DFT results

HgZn3TeS3 (Cm) by WC -> calculated band-gap energy 0.6 eV
TiRhGe (P-62m) by LDA -> density of states within about 0.2 eV of the Fermi energy 0.960 states/eV per atom
Ta4ZrNbC2N4 (Cm) by PBEsol -> average volume per atom 12 Å3/atom
TiZrW2N4 (Amm2) by SG4 -> density of states within about 0.2 eV of the Fermi energy 0.175 states/eV per atom
Hg3Se2Cl2 (I2_13, no. 199) by HSE06 -> average volume per atom 28 Å3/atom [measured: volume = 26.56 Å³/atom (diffraction)]
AuBO2 (I-42d, no. 122) by SCAN+rVV10 -> formation enthalpy -1.2 eV/atom
CoNiZn2 (P4/mmm, no. 123) by HISS -> total magnetic moment per atom 0.4 μ_B/atom
Y2AgGe (Amm2, no. 38) by r2SCAN -> EPC constant λ 0.209, electron MFP at 300 K 7.251 nm
Sr2Lu2Cu2Se3S3 (Cm, no. 8), +1.5% [010] uniaxial strain by PBEsol -> softest optical mode frequency at q = 0 (negative if unstable) 49.37 1/cm
YScInN3 (Imm2, no. 44) by r2SCAN+rVV10 -> calculated band-gap energy 1.6 eV
CaZnSn (P6_3mc, no. 186), at 1.5 GPa by r2SCAN -> density of states within about 0.2 eV of the Fermi energy 0.085 states/eV per atom
BaCuBSe3 (C2/m, no. 12), at 6 GPa by PBEsol -> average volume per atom 20 Å3/atom